Simulation summary

- orthorhombic SrPd$_2$In$_5$ intermetallic in Immm, #71: DFT (r2SCAN) formation energy -0.56 eV/atom
- rhombohedral Ba$_2$CoGa intermetallic in R3m, #160: PET-OMat-S (machine-learned potential) average volume per atom 36.3 Å^3/atom
- Cd4ZnS4Se in R3m, +1.2% biaxial strain in the (0001) plane: DFT (r2SCAN) strain perpendicular to the (0001) plane -1.007 %
- hexagonal In$_3$As$_2$Sb in P6$_3$mc, #186: hybrid DFT (HSE06) calculated VBM–CBM gap 0.00 eV
- orthorhombic Nb$_5$Sn intermetallic in Cmmm, #65: hybrid DFT (HSE06) calculated VBM–CBM gap 0.00 eV
- hexagonal Ca$_2$NI in P6$_3$/mmc, #194, at 0.5 GPa: HISS+SOC calculated minimum direct band gap 3.840 eV
- tetragonal CdZr$_3$N$_4$ (cadmium zirconium nitride) in I4/mmm, #139: DFT (r2SCAN) average volume per atom 12.4 Å^3/atom
- rhombohedral ZrSHCl in R3m, #160, +2.4% uniaxial strain along [1-100], other dimensions held: HSE06+D3(BJ) lowest Γ-point phonon frequency excluding acoustic modes (imaginary reported as negative) 188.8 cm^-1
- tetragonal MgZr$_2$Al intermetallic in P4/mmm, #123: DFT (r2SCAN) formation energy -0.25 eV/atom
- CaAg2GeSi in I4mm: DFT (r2SCAN) out-of-plane (c-axis) ρλ product 11.95 10⁻¹⁶ Ω m²
- HfTiInAl in P4mm: DFT-PBEsol room-temperature resistivity 21.9 μΩ cm
- V2CAsP in P2/m: DFT (LDA) formation energy -0.48 eV/atom
- trigonal Ta$_5$W intermetallic in P$\bar{3}$m1, #164: DFT-PBEsol average volume per atom 17.3 Å^3/atom
- Sr2Cd2SiGe in P4mm: DFT (LDA) lowest Γ-point phonon frequency excluding acoustic modes (imaginary reported as negative) 86.90 cm^-1
- Pb3GeSn2 in P3m1: DFT (r2SCAN) electronic density of states near the Fermi level (within about 0.2 eV) 0.174 states/eV per atom
- monoclinic BaSr$_3$Ca$_2$O$_6$ (barium strontium calcium oxide) in C2/m, #12: DFT (LDA) (remark: doubtful) conduction-band effective mass 0.48 m_0
- monoclinic CaSe$_2$ (calcium selenide) in C2/c, #15: DFT (r2SCAN) (remark: doubtful) ε$_∞$ (isotropic average) 11.80, direction-averaged n(0) 3.436
- orthorhombic Sr$_2$IrPtCN in F222, #22: MACE-MPA-0 (machine-learned potential) Debye temperature from elastic constants 247.4 K
- Ga2GeSe in I-42d: DFT-PBEsol bulk modulus B$_0$ 57 GPa
- Li6SbO5I in F-43m: vdW-DF2 conduction-band effective mass 0.47 m_0
- Ti6SeO5 in P-62m: N12 average volume per atom 10.5 Å^3/atom
- rhombohedral Zn$_5$S$_2$SeTe$_2$ in R3m, #160: DFT-PBEsol lowest Γ-point phonon frequency excluding acoustic modes (imaginary reported as negative) 32.91 cm^-1
- wurtzite zinc monoxide in P6$_3$mc, #186, +0.8% biaxial strain in the (11-20) plane: DFT-PBEsol energy difference ΔE with respect to the unstrained lattice 0.545 meV per atom, mean in-plane stress (negative in compression) 1.485 GPa
- cubic Zr$_2$CrAu intermetallic in Fm$\bar{3}$m, #225: hybrid DFT (HSE06) (remark: doubtful: a missing or small moment may come from starting with too little spin, or none) lowest Γ-point phonon frequency excluding acoustic modes (imaginary reported as negative) 137.6 cm^-1
- rhombohedral La$_2$PtTe (lanthanum platinum telluride) in R$\bar{3}$m, #166: HISS electronic density of states near the Fermi level (within about 0.2 eV) 0.398 states/eV per atom, Fermi velocity averaged over the Fermi surface 2.935 10⁵ m/s, Hill shear modulus 21.42 GPa, Young's modulus (Voigt–Reuss–Hill average) 57.66 GPa, elastic tensor component C$_{11}$ 91.49 GPa, elastic tensor component C$_{12}$ 42.53 GPa
- cubic FeCo$_2$Ga intermetallic in Fm$\bar{3}$m, #225, +1.5% uniaxial strain along [111]: DFT (LDA) calculated VBM–CBM gap 0.00 eV; vs experimental value: unstrained FeCo2Ga (Fm-3m): band gap = 0 eV (metallic, no gap)
- orthorhombic Al$_2$PSb in Pmc2$_1$, #26, -1.2% uniaxial strain along [001]: MACE-MPA-0 (machine-learned potential) energy difference ΔE with respect to the unstrained lattice 1.414 meV per atom, applied uniaxial stress (σ > 0 for tension) -1.519 GPa
- cubic antiperovskite Ca3GeO in Pm-3m: PET-OMat-S (machine-learned potential) average volume per atom 21.3 Å^3/atom; vs experimental value: volume = 21.14 Å³/atom (diffraction)
- Lu2TaNbO8 in I-4: MACE-MPA-0+D3(BJ) (machine-learned potential) formation energy -3.42 eV/atom
- Sc4Se3O4 in Amm2: MACE-MPA-0 (machine-learned potential) average volume per atom 15.5 Å^3/atom
- trigonal Mg$_2$Y$_2$LuIn intermetallic in P$\bar{3}$m1, #164, +1.5% biaxial strain in the (0001) plane, other dimensions held: r2SCAN+SOC electronic density of states near the Fermi level (within about 0.2 eV) 0.731 states/eV per atom, energy difference ΔE with respect to the unstrained lattice 5.215 meV per atom, mean in-plane stress (negative in compression) 2.027 GPa
- Ag2CdSnSTe3 in Cm, -2% uniaxial strain along [010]: hybrid DFT (HSE06) calculated minimum direct band gap 0.410 eV